Simulation summary

At the vdW-DF level, Ba₂MgCdAu₄Zn₂ (C222, orthorhombic) shows a V/N of 26.5 Å³/atom.
At the HSE level, Sr₂GeO₄ (I4/mmm, tetragonal) shows a lattice parameter a of 3.836 angstrom, a c-axis length of 12.34 angstrom, a density ρ of 5.703 g/cm^3 and a mean nearest-neighbour (NN) spacing of 2.073 angstrom.
At the rVV10 level, CuAu-ordered InGaP2 (P-4m2) (+0.5% uniaxial strain along [001]) shows a calculated band gap of 0.50 eV. In experiments on unstrained InGaP2 (alloy, F-43m), the band gap is 1.9 eV (295 K).
At the OFR2 level, K₂TiRuF₆ (Fm3̄m, cubic) (remark: doubtful) shows a V/N of 15.4 Å³/atom.